{"formula": "wolframite NbInO4", "case": "+1.6% axial strain along [100] at fixed cross-section", "xc": "DFT (PBEsol)", "orientationally averaged effective hole mass (harmonic average) [m_0]": 1.943, "energy relative to the unstrained structure [meV/atom]": 2.096, "σ_uniaxial (tensile > 0) [GPa]": 3.982}
{"formula": "Hf5Zn", "sg": "P4/mmm", "xc": "WC", "theoretical E_gap [eV]": 0.00}
{"formula": "TaTe2", "sg": "R3m", "case": "at 6 gigapascals", "xc": "vdW-DF3-opt2", "cell volume per atom [Å^3/atom]": 24.1, "observed": "TaTe2 (C2/m) at ambient pressure: volume 26.32 Å³/atom (diffraction)"}
{"formula": "FeGe2F6", "sg": "P-1", "xc": "r2SCAN+rVV10", "net magnetization [Bohr magnetons per atom]": 0.44}